1. Zn3Y in Pm-3m: TM volume 18 Å³ per atom [experiment: Zn3Y (Pnma): volume 18.62 Å³/atom (diffraction)]
2. NaAg4Br5 in I4/mmm: HSE volume 25 Å³ per atom
3. InAl3Sb4 in Pmm2, +0.8% uniaxial strain along [100]: PBEsol+D3 volume 30 Å³ per atom
4. SnHfO₄ in Pmmm: r2SCAN+D3(BJ)-ATM volume 12 Å³ per atom
5. K₂SCl₄Br₂ in I4/m: PET-OMAD-S (machine-learned potential) volume 26 Å³ per atom
6. MnAl₅ in P-62m, (0001) plane strained biaxially by +1.5%: vdW-DF3-opt1 volume 14 Å³ per atom
7. BeZnCd₄S₆ in Cm: r²SCAN volume 22 Å³ per atom
8. B₅N₂P₂As in I-4m2, uniaxial strain ε = -1% along [001]: GFN1-xTB (tight binding) volume 10 Å³ per atom
9. LuAlCl6 in C2: r2SCAN+D3(BJ) volume 25 Å³ per atom
10. Ti₂RhPtAl₂ in P-6m2: HSE volume 15 Å³ per atom
11. defect chalcopyrite cadmium gallium selenide: GGA-PBEsol volume 25 Å³ per atom [experiment: volume 25.28 Å³/atom (diffraction)]
12. ordered Cs₀.₅K₀.₅Br in R-3m, 3 GPa: GGA-PBEsol volume 35 Å³ per atom
13. La₃AuN₃ in P4/mmm: GGA-PBEsol volume 18 Å³ per atom
14. Ti2GeSi3 in Pmm2: DFT-LDA volume 14 Å³ per atom
15. Li₂MgSiSe₃S in P1: B3LYP volume 24 Å³ per atom
16. Te₂Se in P6₃mc: r2SCAN+D3(BJ) volume 30 Å³ per atom
17. TiSn₂O₆ in P-31m: LDA+U volume 11 Å³ per atom
18. In₅SnSb₃Te in P1: GGA-PBEsol volume 35 Å³ per atom
19. SrLa₂Se₂F₄ in I4/mmm: vdW-DF2 volume 21 Å³ per atom
20. Pb₅SSe₂Te₂ in R3m: PET-OMAD-S (machine-learned potential) volume 30 Å³ per atom
21. molybdenum diphosphide in C2/m, 9 GPa: r²SCAN volume 14 Å³ per atom
22. WAlSe₄ in Cmmm: r²SCAN volume 22 Å³ per atom
23. Al₅N₂P₂As in R3m, uniaxial strain ε = -1% along [1-100]: HSE volume 16 Å³ per atom
24. Au₂In₂B in Immm: r²SCAN volume 19 Å³ per atom